First-principles data

[MEAM (force field)] L10 NiFe, initial structure: P4/mmm: energy per atom referenced to the CuPt-type structure = -54.57 meV per atom
[PBE] GaI3O9 (space group P63), biaxial ε∥ = +1.2%, (0001) plane (remark: doubtful): reciprocal of the direction-averaged inverse hole effective mass = 7.672 m₀
[PBE] Ba2BiTaO6 (space group P4/mmm): DOS within ~0.2 eV of EF = 0.091 states/eV per atom
[PBE] RuCoIrPtSi8 (space group Pmm2), biaxial ε∥ = -1.2%, (001) plane: DOS within ~0.4 eV of EF = 0.368 states/eV per atom
[PBE0@PBE] ZrHfO4 (space group P-4m2): calculated Eg^dir = 7.113 eV
[PBEsol] WAsBr, 2D sheet: calculated energy gap = 0.00 eV
[PET-MAD-S 1.6 (machine-learned potential)] SrBPF10 (space group P-62m): lowest Γ-point phonon frequency excluding acoustic modes (imaginary reported as negative) = -49.23 cm^-1
[HSE06@PBE] Cd2Zn2S3Se (space group P3m1): calculated energy gap = 2.19 eV
[PBEsol] cubic SrCoO3, biaxial ε∥ = -1%, (001) plane: V/N = 10.7 A^3/atom; vs expt.: unstrained SrCoO3 (Pm-3m): volume = 11.23 Å³/atom (diffraction)
[r2SCAN] m-ZrO2: V/N = 11.8 A^3/atom; vs expt.: volume = 11.74 Å³/atom (diffraction)
[PBE] InGa2Al3N6 (space group Cm), biaxial ε∥ = +2.4%, (010) plane: ΔE vs. the undeformed cell = 14.72 meV per atom, half-trace of the in-plane stress tensor (compression negative) = 8.255 GPa
[HSE06] Tl2PbSnICl5 (space group Pmmm): calculated Eg^dir = 1.746 eV